DFT results

Task: estimate the HSE06 result for a sheet of ordered Sn₀.₅Ge₀.₅Sb₂Te₄ (uniaxial ΔL/L0 = -0.8% along the in-plane direction orthogonal to a shortest lattice vector).
Answer: computed minimum vertical band gap 0.549 eV

Q: What does PBEsol give for ordered Mg₀.₅Cd₀.₂₅Zn₀.₂₅O in Pm, No. 6 (+0.8% (001) biaxial strain)?
A: The computed minimum vertical band gap is 1.154 eV.

In experiments on HfO2 (phase not stated), the smallest direct gap is 5.9 eV.
Q: What does BLYP give for rutile HfO2 in P42/mnm?
A: The computed minimum vertical band gap is 3.707 eV.

Q: What does HSE06@PBE give for a sheet of BiSb₃S₆?
A: The computed minimum vertical band gap is 1.919 eV.

Q: What does PBE+D3 give for B2PN in P-4m2?
A: The computed minimum vertical band gap is 0.520 eV.

In the lab, TiO2 (P42/mnm) shows a smallest direct gap of 3.2 eV (rutile).
Task: estimate the HSE06 result for rutile titanium dioxide in P4₂/mnm, No. 136.
Answer: computed minimum vertical band gap 3.402 eV

Q: What does PBE give for YAl3N4 in Pmmm?
A: The computed minimum vertical band gap is 1.660 eV.

Experimentally, unstrained GeO2 (rutile, P42/mnm) has a band gap of 4.6 eV (single crystal, spectroscopic ellipsometry).
Task: estimate the GW (G0W0@PBE) result for rutile GeO2 in P42/mnm (+2.25% biaxial strain in the (110) plane).
Answer: computed minimum vertical band gap 2.247 eV

When unstrained SnSe2 (CdI2 type, P-3m1) is measured, the smallest direct gap is 1.97 eV (single crystal, 77 K, allowed direct transitions, optical absorption edge).
Q: What does GW (G0W0@PBE) give for 1T-tin diselenide in P-3m1, No. 164 ([0001] axis strained uniaxially by -1.5%)?
A: The computed minimum vertical band gap is 1.146 eV.

Q: What does PBE give for a sheet of PbO?
A: The computed minimum vertical band gap is 2.838 eV.

Task: estimate the HSE06@PBE result for BaSrHfSnO6 in Pmmm (+0.8% uniaxial strain along [010]).
Answer: computed minimum vertical band gap 5.329 eV

Task: estimate the HSE06 result for AsAl₂BN₄ in Pm, No. 6.
Answer: computed minimum vertical band gap 3.345 eV